DFT results

NaInO₂ (I-42d) by r2SCAN => volume 15.4 Å³ per atom
Fe₅B₂Si (I4/mcm), +1.6% [100] uniaxial strain by r2SCAN => volume 9.9 Å³ per atom
Co₉InSn₂ (P4/mmm) by PET-OMat-S (machine-learned potential) => volume 13.1 Å³ per atom
YCuO₃ (R-3c), (0001) plane strained biaxially by -0.8% by HSE06 => volume 10.5 Å³ per atom
Ti₂NbSn (P4₂/mmc) by r2SCAN+rVV10 => volume 18.1 Å³ per atom
AgC₂N₃ (Pnma), at p = 8 GPa by HSE06 => volume 11.9 Å³ per atom [measured: AgC2N3 (Pnma) at ambient pressure: volume = 14.53 Å³/atom (diffraction)]
V₄S₆TeSe (P1) by rev-vdW-DF2 => volume 18.2 Å³ per atom
AgCu2Al (Pm) by r2SCAN => volume 13.8 Å³ per atom
Mg₃Au₄Ga (P4/mmm) by HSE06 => volume 17.6 Å³ per atom
La9Co2NiBi3 (P-3m1), -2.4% uniaxial strain along [1-100] by PBEsol => volume 29.0 Å³ per atom
In₃AlNAs₃ (P3m1) by PBEsol => volume 23.4 Å³ per atom
wurtzite ZnSe, -1.5% [11-20] uniaxial strain by r2SCAN => volume 22.6 Å³ per atom [measured: unstrained ZnSe (P63mc): volume = 22.39 Å³/atom (diffraction)]
Gd2S3-type Y2O3 (Pnma) by r2SCAN => volume 12.8 Å³ per atom [measured: Y2O3 (Ia-3): volume = 14.90 Å³/atom (295 K, diffraction)]
MgTl₂HfTe₄ (I-42m) by PET-OMAD-S (machine-learned potential) => volume 31.6 Å³ per atom
CSe₂ (P-3m1) by rVV10 => volume 17.6 Å³ per atom
SrSbS₄ (P-1) by PBEsol => volume 24.7 Å³ per atom
RbCrS₂O₈ (P-3) by r2SCAN => volume 13.8 Å³ per atom
RbAuC₂ (P4/mmm) by LDA => volume 24.2 Å³ per atom
HfPd₂In (P4/mmm), (001) plane strained biaxially by +0.8% by MS-B86bl => volume 18.1 Å³ per atom
orthorhombic ZnGeN2 (Pna21), +0.75% uniaxial strain along [100] by r2SCAN => volume 11.4 Å³ per atom [measured: unstrained ZnGeN2 (Pna21): volume = 11.40 Å³/atom (diffraction)]
YTiF₆ (Fm-3m), (110) plane strained biaxially by +0.5% by PET-OMat-S (machine-learned potential) => volume 18.2 Å³ per atom
Zr2Nb2Ta4SiGe3 (I4mm) by PBEsol => volume 17.4 Å³ per atom
Au3AgIn3Sn2 (C2221) by SevenNet-0 (machine-learned potential) => volume 24.7 Å³ per atom
Sn2Si5C6Ge (R3m) by SevenNet-0 (machine-learned potential) => volume 13.4 Å³ per atom